Calculated properties

| Crystal | Symmetry | Case | Theory | Result | measured |
|---|---|---|---|---|---|
| Ba2ZrTiO6 | Fm-3m | V substituting for Zr, 1 in 4 | DFT-PBEsol | lattice constant a 8.108 Å; mean distance from the doped site to its 6 nearest neighbours 1.989 Å; change in volume per atom -1.257 % | - |
| TiNbCN | #187 | - | DFT-r2SCAN | lattice constant a 3.617 Å; lattice constant c 12.95 Å | - |
| ordered Sb2S2.5Se0.5 | #1 | tin at the antimony position (site 2 of 4), 1 of 12 replaced | PBE+D3(BJ) | lattice constant a 3.901 Å; lattice constant b 6.749 Å; lattice constant c 9.361 Å; mean distance from the doped site to its 6 nearest neighbours 2.792 Å; change in volume per atom -0.492 % | - |
| InCu3O2 | #166 | - | DFT-PBEsol | lattice constant a 5.740 Å; lattice constant c 9.734 Å; density 6.052 g/cm³; mean distance to the nearest neighbour 1.940 Å; shortest distance between two atoms 1.837 Å | - |
| romarchite (SnO) | - | fluorine at the oxygen position, 1 of 16 replaced | PBE+D3(BJ) | lattice constant a 3.843 Å; lattice constant c 4.685 Å; mean distance from the doped site to its 4 nearest neighbours 2.398 Å; change in volume per atom -1.200 % | - |
| baddeleyite-type NbNO | P21/c | - | DFT-PBEsol | lattice constant a 4.952 Å; lattice constant b 5.017 Å; lattice constant c 5.168 Å | a = 4.97, b = 5.033, c = 5.193 Å (298 K, X-ray diffraction, on the paper's own axes) |
| ordered Zr0.5Hf0.5O2 | #115 | scandium at the hafnium position, 1 of 4 replaced | DFT-PBEsol | lattice constant a 3.590 Å; lattice constant c 5.111 Å; mean distance from the doped site to its 4 nearest neighbours 2.096 Å; change in volume per atom 0.324 % | - |
| ordered Mg0.5Zn0.5O | #166 | gold at the zinc position, 1 of 7 replaced | DFT-PBEsol | lattice constant a 3.031 Å; lattice constant c 14.81 Å; mean distance from the doped site to its 6 nearest neighbours 2.298 Å; change in volume per atom 3.542 % | - |
| LaAu | Cmcm | Li substituting for Au, under -0.5% of biaxial strain in the (001) plane, 1 in 12 | DFT-PBEsol | lattice constant a 3.912 Å; lattice constant b 11.31 Å; lattice constant c 4.809 Å; mean distance from the doped site to its 9 nearest neighbours 3.156 Å; change in volume per atom 0.442 % | - |
| TiTaAl6 | Cmmm | Sn substituting for Al (site 3 of 3), 1 in 24 | DFT-r2SCAN | lattice constant a 5.444 Å; lattice constant b 8.583 Å; lattice constant c 5.430 Å; mean distance from the doped site to its 12 nearest neighbours 2.877 Å; change in volume per atom 1.441 % | - |
| LiCdPO4 | #5 | mercury at the cadmium position, biaxial ε∥ = +1.6% on (110), doping level 1/5 | DFT-PBE | lattice constant a 7.029 Å; lattice constant b 7.728 Å; lattice constant c 5.043 Å; mean distance from the doped site to its 4 nearest neighbours 2.296 Å; change in volume per atom 0.377 % | - |
| ScAlO3 | #155 | - | DFT-PBEsol | lattice constant a 5.063 Å; lattice constant c 13.56 Å | - |
| ordered W0.5Mo0.5Se2 | #187 | tantalum at the tungsten position, 1 of 4 replaced | rev-vdW-DF2 | lattice constant a 3.326 Å; lattice constant c 12.93 Å; mean distance from the doped site to its 6 nearest neighbours 2.574 Å; change in volume per atom 0.383 % | - |
| Ta3B2Al | #12 | - | DFT (LDA) | lattice constant a 5.512 Å; lattice constant b 3.180 Å; lattice constant c 9.442 Å; density 11.87 g/cm³; mean distance to the nearest neighbour 2.315 Å; mean distance from Al to its 6 nearest neighbours 2.852 Å | - |
| cubic La2O3 | - | - | DFT-PBE | lattice constant a 11.40 Å | a = 11.4 Å (powder) |
| LiMg7 | P-6m2 | - | DFT-PBEsol | lattice constant a 3.182 Å; lattice constant c 20.14 Å | - |